Relaxed structures from a DFT study of interstitial Mo in SrTiO3 (Pm-3m)

They can include metastable forms and reference structures, such as a clean host or a free molecule. Learned potentials proposed many of the starting structures, and made any amorphous part.

A periodic cell (MoO36Sr12Ti12, charge +4, atomic moments summing to 1.9 μB), relaxed in r2SCAN with forces of up to 0.12 eV/Å left:
61
Lattice="3.9067 7.8133 3.9067 3.9067 3.9067 -7.8133 -3.9067 7.8133 -3.9067" pbc="T T T"
Ti 1.972 9.728 -9.696
O -0.022 9.747 -9.637
Ti 2.101 13.781 -9.606
O 2.123 9.796 -7.863
Sr 0.011 11.741 -7.928
Sr 3.858 7.713 -7.824
Sr 3.898 11.69 -7.807
O 1.706 13.713 -7.805
Sr 3.89 15.76 -7.768
O 4.205 5.472 -6.42
O 0.084 9.826 -6.15
O 3.866 13.803 -6.065
Ti 5.728 9.704 -5.975
Ti -1.818 9.864 -5.979
Ti 1.811 5.819 -5.851
O 2.038 7.785 -5.878
Ti 1.953 9.768 -5.855
O 5.662 11.721 -5.942
Ti 5.652 13.677 -5.89
O 3.873 9.742 -5.795
O 2.02 11.754 -5.846
Ti 1.846 13.656 -5.84
O 1.892 15.603 -5.758
O -1.661 7.828 -5.712
O -0.008 13.643 -5.678
O 0.015 5.839 -5.629
Sr 6.849 11.558 -3.953
O 2.216 5.886 -3.941
O -2.239 6.247 -3.871
Sr 0.387 7.77 -3.893
Sr 3.886 7.88 -3.852
Mo -2.438 8.246 -3.858
O 5.772 9.557 -3.888
O -1.308 9.775 -3.885
O 1.843 9.822 -3.884
Sr 3.687 11.671 -3.869
Sr 0.05 11.775 -3.89
O 5.612 13.664 -3.917
Sr 3.892 15.618 -3.896
O 2.066 13.687 -3.84
O 0.042 5.821 -2.191
O -1.855 3.911 -2.01
O 1.93 3.889 -1.964
Ti 1.923 5.839 -1.976
O -1.684 7.828 -2.008
O 3.871 9.801 -2.02
O -0.055 13.75 -2.03
Ti 1.868 13.682 -1.964
O 1.961 7.831 -1.909
Ti 5.792 9.657 -1.912
O 5.787 11.695 -1.861
Ti 1.974 9.762 -1.842
O 1.947 11.806 -1.803
O 0.068 9.869 -1.592
O 0.32 1.58 -1.353
O 1.794 5.816 -0.032
O 5.639 9.707 0.045
Sr 3.915 11.706 -0.025
Sr 3.844 7.789 0.05
O 2.233 9.756 0.087
O 1.888 3.884 1.875

A periodic cell (MoO36Sr12Ti12, charge +4), relaxed in r2SCAN with forces of up to 0.36 eV/Å left:
61
Lattice="3.9067 7.8133 3.9067 3.9067 3.9067 -7.8133 -3.9067 7.8133 -3.9067" pbc="T T T"
Ti 1.976 9.707 -9.684
O -0.017 9.742 -9.618
Ti 2.071 13.801 -9.626
O 2.13 9.799 -7.859
Sr -0.002 11.744 -7.925
Sr 3.871 7.683 -7.811
Sr 3.893 11.699 -7.817
O 1.697 13.701 -7.812
Sr 3.88 15.769 -7.784
O 4.252 5.426 -6.418
O 0.079 9.813 -6.119
O 3.852 13.816 -6.085
Ti 5.738 9.726 -5.968
Ti -1.835 9.877 -5.969
O 5.652 11.736 -5.957
O 2.049 7.79 -5.874
O 5.784 7.803 -5.918
Ti 1.96 9.78 -5.859
O 2.015 11.754 -5.85
Ti 1.831 13.664 -5.861
Ti 5.625 13.688 -5.896
Ti 1.79 5.83 -5.828
O 3.877 9.753 -5.781
O 1.882 15.603 -5.769
O 1.873 3.895 -5.737
O -1.64 7.803 -5.689
O -0.014 13.638 -5.67
O 0.005 5.838 -5.605
O 2.224 5.904 -3.935
O -2.289 6.187 -3.877
Sr 0.423 7.821 -3.885
Mo -2.341 8.128 -3.871
O 5.792 9.578 -3.885
O -1.351 9.774 -3.878
O 1.861 9.836 -3.878
Sr 6.82 11.637 -3.936
Sr 3.696 11.661 -3.881
Sr 0.039 11.76 -3.903
O 5.591 13.697 -3.917
Sr 3.884 15.63 -3.892
Sr 3.89 7.897 -3.849
O 2.078 13.688 -3.848
O 0.042 5.816 -2.205
O -0.053 13.747 -2.056
O -1.846 3.907 -1.998
O 1.922 3.894 -1.971
Ti 1.913 5.852 -1.97
O -1.659 7.805 -2.048
O 3.875 9.805 -2.015
Ti 1.872 13.655 -1.998
O 1.966 7.834 -1.893
Ti 5.799 9.665 -1.915
Ti 1.973 9.771 -1.84
O 1.945 11.798 -1.82
O 0.058 9.858 -1.618
O 0.368 1.527 -1.35
O 1.78 5.812 -0.03
Sr 3.84 7.803 0.049
Sr 3.911 11.703 -0.023
O 5.648 9.697 0.051
O 2.226 9.772 0.086

A periodic cell (MoO78Sr26Ti26, charge +4, atomic moments summing to 1.9 μB), relaxed in r2SCAN:
131
Lattice="11.72 3.9067 0 0 11.72 -3.9067 3.9067 0 11.72" pbc="T T T"
O 1.941 7.888 -2.105
O 3.924 9.7 -2.109
O 2.255 11.775 -2.058
Ti 5.857 9.724 -1.96
Ti 9.764 9.723 -1.954
O 7.785 13.626 -2.038
O 5.858 7.812 -1.938
O 7.843 9.692 -1.862
Ti 1.951 9.769 -1.923
O 5.854 11.724 -1.94
O 9.756 11.684 -1.867
Ti 9.69 13.568 -1.859
O 11.68 13.75 -1.888
O 2.055 9.827 -0.062
O 2.579 2.022 -0.008
O 5.731 1.994 -0.004
Sr 10.767 3.722 -0.001
Sr 7.606 3.855 0.004
Sr 3.971 4.009 -0.008
O 9.522 5.834 -0.009
O 1.882 5.926 -0.04
O 6.003 5.868 0.003
Sr 3.904 7.83 -0.006
Sr 7.771 7.818 0.008
Sr 11.72 7.777 -0.002
O 9.865 9.713 0
O 5.78 9.784 -0.001
Sr 3.942 11.716 0.01
Sr 7.793 11.665 0.014
Sr 11.683 11.705 0.011
O 9.61 13.641 0.018
O 12.018 5.496 1.381
O 3.913 5.83 1.843
O 11.732 13.67 1.78
O 1.864 3.922 1.915
Ti 1.918 5.924 1.939
O 2 7.836 1.908
O 9.952 7.767 1.934
O 7.826 9.692 1.884
Ti 1.916 9.796 1.942
Ti 5.827 9.773 1.924
Ti 9.761 9.753 1.923
O 9.742 11.706 1.945
Ti 5.878 1.957 1.977
O 9.601 3.907 2.025
O 5.947 3.95 1.99
Ti 5.801 5.889 1.964
Ti 9.627 5.877 1.979
O 5.81 7.841 1.952
O 3.91 9.804 2.028
O 11.734 9.838 2.029
O 5.898 11.73 1.969
Ti 9.733 13.67 1.974
Ti 2.086 2.095 2.119
O 7.826 5.999 2.148
O 3.972 2.088 2.273
O 6.068 1.949 3.934
O 1.715 1.962 3.904
Sr 7.804 3.914 3.921
Sr 11.684 3.892 3.881
O 2.066 5.85 3.872
O 10.049 5.876 3.866
O 5.75 5.955 3.923
Sr 3.882 7.828 3.883
Sr 7.784 7.864 3.929
Sr 11.712 7.893 3.937
O 9.686 9.746 3.896
O 5.932 9.817 3.947
Sr 3.877 11.7 3.913
Sr 7.842 11.701 3.873
Sr 11.679 11.703 3.878
O 9.961 13.685 3.87
O 13.551 13.655 3.862
Sr 3.959 4.006 3.966
O 3.914 1.971 5.647
O 7.847 5.926 5.7
Ti 5.853 1.95 5.801
O 5.885 3.937 5.844
O 9.776 3.922 5.819
Ti 9.807 5.87 5.828
O 9.846 7.814 5.839
Ti 9.75 9.738 5.824
Ti 5.826 9.768 5.815
O 11.741 9.812 5.75
Ti 13.662 9.754 5.836
O 3.872 9.879 5.789
O 9.715 11.733 5.822
O 13.723 11.708 5.759
Ti 13.582 13.577 5.777
Ti 9.764 13.678 5.807
O 1.968 0.015 5.859
Ti 5.862 5.873 5.864
Ti 13.687 5.861 5.92
O 13.686 7.822 5.856
O 11.692 13.598 5.91
O 3.925 5.877 5.952
O 5.819 7.897 6.001
O 7.832 9.681 5.989
O 6.175 11.779 5.953
O 7.813 1.979 6.058
O 11.762 5.862 6.065
Sr 7.857 3.998 7.713
O 5.596 1.965 7.812
Sr 11.689 3.902 7.786
Sr 3.898 3.991 7.751
O 6 5.844 7.802
O 9.644 5.88 7.796
O 13.959 5.87 7.843
Sr 3.838 7.823 7.796
Sr 7.846 7.785 7.786
Sr 11.701 7.865 7.769
O 9.913 9.767 7.807
O 13.598 9.795 7.807
O 5.635 10.21 7.809
Sr 8.189 11.626 7.809
Sr 11.741 11.692 7.807
Mo 5.377 12.206 7.805
O 13.579 13.455 7.798
O 7.868 2.112 9.43
Ti 5.984 2.095 9.589
O 3.924 5.939 9.65
O 11.736 5.991 9.555
O 13.498 3.907 9.686
Ti 5.814 5.908 9.743
Ti 9.708 5.872 9.733
O 5.763 3.933 9.762
O 9.859 3.941 9.756
Ti 13.526 5.866 9.75
O 13.867 7.771 9.762
O 7.818 5.861 9.861
O 4.206 1.588 10.332

A periodic cell (MoO36Sr12Ti12, charge +4, net moment 2 μB), relaxed in HSE06:
61
Lattice="3.9067 7.8133 3.9067 3.9067 3.9067 -7.8133 -3.9067 7.8133 -3.9067" pbc="T T T"
Ti 1.958 9.724 -9.684
O -0.026 9.748 -9.646
Ti 2.112 13.783 -9.604
O 2.113 9.797 -7.875
Sr 0.004 11.745 -7.947
Sr 3.853 7.684 -7.821
Sr 3.89 11.683 -7.813
O 1.723 13.708 -7.815
Sr 3.88 15.775 -7.775
O 4.264 5.471 -6.429
O 0.099 9.829 -6.141
O 3.861 13.812 -6.062
Ti 5.709 9.705 -5.99
Ti -1.807 9.864 -5.98
O 2.028 7.786 -5.878
Ti 1.945 9.762 -5.851
O 5.656 11.729 -5.936
Ti 5.605 13.683 -5.895
O 1.88 3.899 -5.779
Ti 1.768 5.82 -5.847
O 3.878 9.733 -5.826
O 2.023 11.758 -5.844
Ti 1.817 13.647 -5.837
O 1.884 15.613 -5.768
O -1.655 7.817 -5.72
O 0.001 13.643 -5.693
O 0.018 5.837 -5.639
Sr 6.841 11.584 -3.955
O 2.199 5.887 -3.936
O -2.213 6.241 -3.873
Sr 0.397 7.776 -3.884
Sr 3.878 7.88 -3.853
Mo -2.425 8.232 -3.864
O 5.759 9.588 -3.873
O -1.296 9.755 -3.882
O 1.864 9.816 -3.893
Sr 3.676 11.663 -3.861
Sr 0.045 11.762 -3.888
O 5.619 13.673 -3.921
Sr 3.878 15.623 -3.891
O 2.051 13.689 -3.841
O 0.06 5.806 -2.161
O -1.866 3.917 -2.012
O 1.953 3.884 -1.961
Ti 1.905 5.828 -1.983
O -1.67 7.818 -2.013
O 3.866 9.8 -1.993
Ti 1.841 13.681 -1.972
O -0.051 13.756 -2.02
O 1.961 7.834 -1.904
Ti 5.785 9.649 -1.918
Ti 1.977 9.751 -1.826
O 1.948 11.818 -1.81
O 0.078 9.871 -1.602
O 0.376 1.578 -1.341
O 1.821 5.814 -0.024
Sr 3.906 11.702 -0.026
Sr 3.838 7.799 0.055
O 5.665 9.717 0.053
O 2.212 9.759 0.092
O 1.907 3.885 1.897

A periodic cell (MoO36Sr12Ti12, charge +4), relaxed in HSE06 with forces of up to 0.12 eV/Å left:
61
Lattice="3.9067 7.8133 3.9067 3.9067 3.9067 -7.8133 -3.9067 7.8133 -3.9067" pbc="T T T"
O 0.033 9.839 -9.806
Sr 0.949 7.882 -7.851
O 2.134 5.807 -7.756
O 2.077 9.899 -7.822
Sr 0.033 11.576 -7.8
O 2.094 13.673 -7.801
Sr 3.895 15.579 -7.668
Ti 1.885 13.556 -5.982
Ti 2.208 5.836 -5.851
O 5.697 7.775 -5.853
Ti 5.813 9.724 -5.881
O 2.181 7.793 -5.819
O 0.05 9.625 -5.845
Ti 1.99 9.787 -5.773
Ti -2.035 9.853 -5.781
O 3.924 9.878 -5.82
O 1.884 11.727 -5.812
O 3.942 5.656 -5.684
O 3.886 13.68 -5.666
O 1.971 15.567 -5.642
O 1.693 5.867 -3.99
Sr 0.019 7.836 -3.994
O 1.462 13.665 -3.958
O -1.776 5.9 -3.945
Sr 3.936 7.849 -3.905
O -2.011 9.794 -3.923
O 2.009 9.787 -3.887
Sr -0.054 11.709 -3.933
Sr 7.791 11.706 -3.92
Sr 3.951 11.79 -3.918
O 2.048 17.321 -3.856
O 5.786 9.693 -3.814
Mo 2.295 15.367 -3.702
O 3.467 14.194 -2.568
O 3.849 5.888 -2.222
Ti 1.928 5.873 -2.125
O -0.012 2.085 -2.029
O 2.024 3.875 -2.044
Ti -1.865 5.962 -1.981
O -1.811 7.834 -2.017
O 1.849 7.803 -2
Ti 2 9.744 -1.987
Ti -1.828 9.792 -1.956
Ti 5.872 9.826 -2.006
O 0.001 9.906 -2.034
O 1.549 15.652 -1.964
O 0.036 5.784 -1.913
O 2.121 11.716 -1.938
O 5.717 11.693 -1.882
O 3.877 9.657 -1.843
Ti 1.782 13.492 -1.804
O -0.066 13.469 -1.745
Sr 3.445 7.783 -0.064
Sr 0.16 3.981 -0.036
O 1.992 5.805 0.026
Sr 0 7.763 -0.018
O 1.821 9.709 0.014
Sr 3.879 11.666 0.046
O 1.993 11.734 1.825
Ti 1.95 9.739 1.902
O 2.02 7.798 1.989

A periodic cell (MoO36Sr12Ti12, charge +4, net moment 2 μB), relaxed in DD-RSH-CAM:
61
Lattice="3.9067 7.8133 3.9067 3.9067 3.9067 -7.8133 -3.9067 7.8133 -3.9067" pbc="T T T"
Ti 1.964 9.726 -9.691
O -0.027 9.754 -9.659
Sr 0 11.749 -7.95
O 2.094 9.796 -7.877
Sr 3.85 7.68 -7.82
Sr 3.888 11.669 -7.817
O 1.736 13.704 -7.814
Sr 3.874 15.779 -7.775
O 4.293 5.474 -6.435
O 0.103 9.826 -6.128
Ti 5.716 9.701 -5.986
Ti -1.791 9.863 -5.979
O 3.85 13.809 -6.048
O 2.017 7.784 -5.877
Ti 1.951 9.769 -5.862
O 5.656 11.733 -5.93
Ti 5.589 13.687 -5.896
O 1.876 3.91 -5.787
Ti 1.75 5.829 -5.845
O 3.881 9.723 -5.842
O 2.017 11.757 -5.841
Ti 1.82 13.653 -5.838
O 1.878 15.618 -5.776
O 0.007 5.838 -5.656
O -1.666 7.816 -5.725
O 0 13.643 -5.714
Sr 6.839 11.597 -3.954
O 2.167 5.886 -3.935
O -2.19 6.237 -3.877
Sr 0.401 7.782 -3.874
Mo -2.421 8.224 -3.867
O 5.751 9.606 -3.87
O -1.29 9.737 -3.879
O 1.883 9.808 -3.897
Sr 3.667 11.659 -3.858
Sr 0.046 11.753 -3.894
O 5.625 13.676 -3.925
Sr 3.873 15.63 -3.893
Sr 3.878 7.882 -3.846
O 2.028 13.688 -3.846
O 0.06 5.798 -2.135
O -1.885 3.916 -2.011
O 1.961 3.883 -1.962
Ti 1.914 5.82 -1.971
O -1.675 7.813 -2.016
O 3.867 9.797 -1.971
Ti 1.844 13.681 -1.972
O -0.047 13.759 -2.006
O 1.962 7.831 -1.904
Ti 5.782 9.655 -1.914
Ti 1.974 9.751 -1.823
Ti -1.786 9.875 -1.788
O 1.943 11.816 -1.817
O 0.083 9.862 -1.613
O 0.407 1.583 -1.331
O 1.841 5.815 -0.018
Sr 3.9 11.706 -0.026
Sr 3.833 7.798 0.052
O 5.685 9.724 0.051
O 2.193 9.76 0.093
O 1.923 3.887 1.907

A periodic cell (MoO36Sr12Ti12, charge +3, net moment 3 μB), relaxed in DD-RSH-CAM with forces of up to 0.12 eV/Å left:
61
Lattice="3.9067 7.8133 3.9067 3.9067 3.9067 -7.8133 -3.9067 7.8133 -3.9067" pbc="T T T"
O 0.047 9.833 -9.786
Sr 0.856 7.889 -7.864
O 2.085 5.809 -7.777
O 2.072 9.862 -7.828
Sr 0.026 11.601 -7.797
Sr 3.884 11.684 -7.823
O 2.053 13.666 -7.816
Sr 3.894 15.586 -7.679
Ti 2.184 5.846 -5.862
Ti 5.826 9.736 -5.862
O 1.895 11.713 -5.875
Ti 1.911 13.587 -5.948
O 2.14 7.79 -5.845
O 5.725 7.795 -5.821
O 0.05 9.685 -5.824
Ti -2.012 9.825 -5.768
Ti 1.99 9.811 -5.794
O 3.924 9.861 -5.817
O 3.907 13.612 -5.769
O 3.93 5.689 -5.731
O -2.193 7.885 -5.676
O 2.022 15.564 -5.698
O 1.726 5.866 -3.999
Sr -0.002 7.819 -4.024
O 1.569 13.566 -3.992
O -1.815 5.824 -3.92
Sr 3.923 7.85 -3.908
O 2.007 9.795 -3.894
O -2.001 9.879 -3.89
Sr -0.056 11.718 -3.946
Sr 7.782 11.709 -3.917
Sr 3.923 11.808 -3.913
O 2.026 17.395 -3.854
O 5.815 9.709 -3.826
Mo 2.249 15.385 -3.654
O 3.491 14.124 -2.496
O 3.843 5.904 -2.185
Ti 1.918 5.847 -2.112
O 0 2.046 -2.002
O 2.002 3.902 -2.03
Ti -1.885 5.961 -1.994
O -1.824 7.831 -2.034
O 1.849 7.809 -2.004
Ti 1.964 9.744 -1.996
Ti -1.846 9.803 -1.95
Ti 5.843 9.813 -1.998
O 0.008 9.892 -2.012
O 0.024 5.799 -1.935
O 3.901 9.647 -1.875
O 2.099 11.699 -1.914
O 5.726 11.7 -1.897
O -0.044 13.523 -1.808
Ti 1.822 13.497 -1.812
Sr 3.408 7.768 -0.101
Sr 0.145 3.991 -0.029
O 1.97 5.813 0.018
O 1.87 9.701 0
Sr 3.884 11.634 0.06
Ti 1.963 9.738 1.907
O 1.992 11.695 1.861
O 2.028 7.785 1.978

A periodic cell (MoO36Sr12Ti12, charge +2, net moment 4 μB), relaxed in DD-RSH-CAM:
61
Lattice="3.9067 7.8133 3.9067 3.9067 3.9067 -7.8133 -3.9067 7.8133 -3.9067" pbc="T T T"
Ti 1.946 9.679 -9.692
O 1.978 11.714 -9.686
Ti 1.955 13.734 -9.697
Sr -0.02 11.739 -7.871
Sr 3.872 7.741 -7.805
Sr -0.012 7.782 -7.764
O 1.895 9.737 -7.822
O -1.925 9.787 -7.812
O 1.946 13.716 -7.817
Sr 3.885 15.678 -7.8
O 3.898 9.774 -5.967
O 3.899 5.797 -5.887
Ti 1.94 5.854 -5.865
O 2.019 7.8 -5.882
Ti -1.98 9.842 -5.944
Ti 1.956 9.805 -5.905
O 1.951 11.712 -5.898
O 5.795 11.72 -5.921
O 0.007 13.654 -5.864
Ti 1.936 13.667 -5.865
O 3.869 13.683 -5.864
Ti 5.801 13.689 -5.902
O 3.866 17.605 -5.906
O -0.026 5.912 -5.84
O 5.814 7.805 -5.84
O 0.011 9.73 -5.821
O 1.924 15.625 -5.828
O 5.808 15.626 -5.825
Sr 0.004 3.967 -3.925
O 1.991 5.855 -3.903
Mo -1.972 7.808 -3.911
Sr 3.981 7.826 -3.888
Sr 0.664 7.851 -3.9
O 5.721 9.74 -3.907
O -1.977 9.845 -3.92
O 2.061 9.783 -3.911
Sr -0.008 11.656 -3.93
Sr 3.8 11.695 -3.936
Sr 7.123 11.671 -3.923
O 1.928 13.62 -3.91
O 5.791 13.667 -3.916
O 1.976 3.898 -1.994
O -0.002 9.774 -1.992
O 1.966 11.717 -1.98
Ti 1.924 13.6 -2.032
O 1.898 15.622 -2.042
O 0.001 5.825 -1.932
Ti 1.978 5.832 -1.922
O 1.986 7.804 -1.899
O 3.884 9.749 -1.852
Ti 5.825 9.715 -1.918
Ti 1.984 9.794 -1.897
O 5.763 11.723 -1.94
O -0.033 13.656 -1.92
O 1.989 5.795 -0.01
Sr 0.002 7.816 -0.037
Sr 3.873 7.797 0.029
O 1.886 9.822 0.003
O 1.946 13.584 0.007
Ti 1.894 5.819 1.886
O 3.876 9.792 1.924

A periodic cell (MoO36Sr12Ti12, charge +1, net moment 3 μB), relaxed in DD-RSH-CAM with forces of up to 0.26 eV/Å left:
61
Lattice="3.9067 7.8133 3.9067 3.9067 3.9067 -7.8133 -3.9067 7.8133 -3.9067" pbc="T T T"
Ti 1.937 9.739 -9.759
Ti 1.95 13.677 -9.751
O 1.985 11.71 -9.644
Sr 3.855 7.758 -7.823
O 1.868 9.719 -7.812
O -1.899 9.803 -7.823
Sr -0.027 11.736 -7.848
O 1.947 13.724 -7.808
Sr 3.863 15.66 -7.814
O 3.892 9.781 -5.992
O 3.898 5.772 -5.905
Ti 1.939 5.853 -5.865
O 2.038 7.794 -5.872
Ti 5.795 9.704 -5.906
Ti -1.969 9.783 -5.876
Ti 1.963 9.799 -5.943
O 1.934 11.704 -5.898
O 0.006 13.663 -5.863
Ti 1.937 13.668 -5.865
O 3.868 13.673 -5.864
Ti 5.8 13.714 -5.907
O 3.866 17.629 -5.941
O -0.022 5.936 -5.823
O 5.809 7.816 -5.826
O 0.01 9.707 -5.787
O 1.941 15.632 -5.828
O 5.803 15.616 -5.815
Sr 0.02 3.95 -3.905
O 2.002 5.86 -3.912
Mo -1.96 7.809 -3.909
Sr 4.001 7.809 -3.887
Sr 0.677 7.854 -3.892
O 2.085 9.769 -3.903
O 5.696 9.751 -3.917
O -1.985 9.887 -3.918
Sr 0.013 11.676 -3.915
Sr 3.784 11.712 -3.936
Sr 7.094 11.667 -3.931
O 1.929 13.612 -3.918
O 5.779 13.664 -3.908
Sr 3.901 15.6 -3.881
O 1.891 15.625 -2.081
O 1.979 3.906 -2.007
O 0 9.766 -2.013
O 1.974 11.707 -1.995
Ti 1.927 13.658 -1.978
O -0.004 5.833 -1.94
Ti 1.981 5.807 -1.914
O 1.989 7.8 -1.896
Ti 5.819 9.722 -1.879
Ti 1.988 9.817 -1.915
O 5.743 11.728 -1.946
O -0.031 13.664 -1.901
O 3.89 9.74 -1.828
O 1.994 5.787 -0.011
Sr 0.021 7.829 -0.036
Sr 3.854 7.786 0.028
O 1.881 9.829 0.004
O 1.955 13.543 0.003
O 1.885 7.816 1.886
O 3.88 9.782 1.933

A periodic cell (MoO36Sr12Ti12, net moment 2 μB), relaxed in DD-RSH-CAM with forces of up to 0.20 eV/Å left:
61
Lattice="3.9067 7.8133 3.9067 3.9067 3.9067 -7.8133 -3.9067 7.8133 -3.9067" pbc="T T T"
Ti 1.958 13.691 -9.756
O 1.939 7.815 -9.726
O 1.979 11.75 -9.628
Sr 0.019 7.797 -7.807
Sr 3.864 7.783 -7.835
O -1.894 9.784 -7.811
O 1.896 9.751 -7.824
Sr -0.018 11.739 -7.828
O 1.951 13.732 -7.798
Sr 3.874 15.657 -7.818
Ti 1.978 9.801 -5.959
O 3.909 9.77 -5.986
O 3.901 5.811 -5.896
Ti 1.954 5.861 -5.864
O 2.025 7.808 -5.889
Ti 5.817 9.72 -5.899
O 1.985 11.715 -5.897
O 0.02 13.637 -5.852
Ti 1.954 13.674 -5.864
O 3.888 13.712 -5.876
O 3.87 17.588 -5.917
O 0.008 5.911 -5.832
O 5.832 7.833 -5.802
Ti -1.941 9.737 -5.818
O 0.038 9.761 -5.81
O 1.923 15.633 -5.83
Sr 0.044 3.938 -3.893
O 2.025 5.867 -3.913
Mo -1.948 7.814 -3.91
Sr 4.001 7.82 -3.884
Sr 0.648 7.855 -3.892
O 2.097 9.771 -3.909
O 5.718 9.763 -3.912
O -1.973 9.944 -3.882
Sr 0.034 11.692 -3.91
Sr 3.815 11.715 -3.938
Sr 7.163 11.681 -3.929
O 1.958 13.616 -3.929
O 5.789 13.669 -3.908
O 1.929 15.598 -2.1
O 1.97 3.907 -2.002
Ti -1.964 5.892 -2.003
O 0.029 9.776 -1.999
O 1.983 11.702 -2.019
Ti 1.951 13.658 -1.972
Ti 1.983 5.799 -1.919
O 0.026 5.856 -1.944
O 2.019 7.807 -1.892
Ti 5.837 9.734 -1.862
Ti 1.998 9.815 -1.922
O 5.789 11.727 -1.931
O -0.027 13.667 -1.915
O 3.906 9.764 -1.835
O 1.998 5.789 -0.01
Sr 0.031 7.836 -0.034
Sr 3.877 7.793 0.026
O 1.909 9.839 0.003
O 1.974 13.498 -0.032
O 1.889 7.821 1.883
Ti 1.925 9.829 1.912
O 3.883 9.772 1.936

A periodic cell (MoO36Sr12Ti12, charge +4), relaxed in DD-RSH-CAM:
61
Lattice="3.9067 7.8133 3.9067 3.9067 3.9067 -7.8133 -3.9067 7.8133 -3.9067" pbc="T T T"
O 0.032 9.846 -9.808
Sr 0.934 7.852 -7.827
O 2.067 9.882 -7.821
Sr 0.039 11.575 -7.8
O 2.084 13.678 -7.805
O 2.119 5.793 -7.746
Sr 3.901 15.575 -7.669
Ti 1.892 13.544 -5.992
O 5.721 7.774 -5.854
Ti 5.82 9.713 -5.868
Ti 2.226 5.834 -5.841
O 2.17 7.785 -5.807
O 0.046 9.656 -5.826
Ti 1.998 9.786 -5.771
Ti -2.022 9.87 -5.76
O 3.923 9.862 -5.819
O 1.893 11.725 -5.82
O 3.956 5.668 -5.699
O 3.895 13.649 -5.718
O 1.997 15.57 -5.631
O 1.72 5.854 -3.988
Sr 0.023 7.827 -3.992
O 1.495 13.683 -3.973
O -1.801 5.892 -3.942
Sr 3.934 7.852 -3.905
O -2.003 9.794 -3.916
O 2.011 9.79 -3.889
Sr -0.049 11.72 -3.928
Sr 3.951 11.802 -3.928
O 2.049 17.334 -3.856
O 5.799 9.695 -3.821
Mo 2.231 15.408 -3.719
O 3.416 14.204 -2.564
O 3.855 5.884 -2.212
Ti 1.923 5.872 -2.117
O -0.01 2.085 -2.009
O 2.014 3.881 -2.036
Ti -1.88 5.954 -1.977
O -1.814 7.832 -2.007
O 1.861 7.803 -2.012
Ti 1.99 9.747 -1.991
Ti -1.827 9.782 -1.952
Ti 5.856 9.843 -2.015
O 0.01 9.889 -2.028
O 1.566 15.67 -1.978
O 0.032 5.792 -1.932
O 3.892 9.662 -1.858
O 2.11 11.714 -1.936
O 5.733 11.695 -1.887
O -0.059 13.489 -1.776
Ti 1.799 13.489 -1.802
Sr 3.394 7.763 -0.058
Sr 0.153 3.992 -0.031
O 1.973 5.799 0.023
Sr -0.005 7.756 -0.017
O 1.85 9.715 0.007
Sr 3.876 11.658 0.062
O 1.984 11.728 1.837
Ti 1.958 9.734 1.903
O 2.014 7.792 1.99
Sr 3.886 7.803 3.884

A periodic cell (MoO36Sr12Ti12, charge +4, net moment 2 μB), relaxed in DD-RSH-CAM with forces of up to 0.12 eV/Å left:
61
Lattice="3.9067 7.8133 3.9067 3.9067 3.9067 -7.8133 -3.9067 7.8133 -3.9067" pbc="T T T"
O 0.036 9.818 -9.791
Sr 0.964 7.904 -7.856
O 2.12 5.816 -7.753
O 2.091 9.894 -7.826
Sr 0.036 11.575 -7.807
O 2.089 13.673 -7.803
Sr 3.887 15.575 -7.658
Ti 1.868 13.567 -5.986
Ti 2.216 5.841 -5.852
O 5.716 7.778 -5.863
O 0.053 9.623 -5.859
Ti 5.813 9.723 -5.875
O 2.173 7.794 -5.828
Ti -2.04 9.841 -5.795
Ti 1.998 9.801 -5.768
O 3.926 9.866 -5.811
O 1.897 11.727 -5.816
O 3.949 5.676 -5.702
O 3.882 13.705 -5.646
O 1.941 15.552 -5.639
O 1.72 5.872 -3.992
Sr 0.028 7.841 -3.986
O 1.44 13.674 -3.961
O -1.802 5.9 -3.949
Sr 3.933 7.854 -3.908
O -1.996 9.789 -3.93
O 2.001 9.786 -3.888
Sr -0.06 11.704 -3.938
Sr 7.786 11.709 -3.917
Sr 3.957 11.785 -3.914
O 5.791 9.689 -3.806
O 2.035 17.295 -3.85
Mo 2.352 15.324 -3.688
O 3.476 14.17 -2.552
O 3.847 5.867 -2.224
Ti 1.929 5.87 -2.123
O -0.016 2.079 -2.018
O 2.008 3.872 -2.047
Ti -1.863 5.965 -1.99
O -1.824 7.833 -2.015
O 1.874 7.806 -1.999
Ti -1.836 9.787 -1.96
Ti 1.984 9.75 -1.986
Ti 5.864 9.815 -1.994
O 0.001 9.882 -2.029
O 1.54 15.647 -1.983
O 0.039 5.805 -1.936
O 2.087 11.722 -1.937
O 5.747 11.688 -1.878
O 3.875 9.684 -1.849
Ti 1.756 13.5 -1.809
O -0.078 13.48 -1.741
Sr 3.458 7.799 -0.071
Sr 0.173 3.983 -0.043
O 1.989 5.816 0.028
Sr 0.005 7.763 -0.021
O 1.831 9.715 0.02
Sr 3.875 11.672 0.045
O 2.005 11.737 1.837
Ti 1.953 9.737 1.911
O 2.012 7.805 1.991
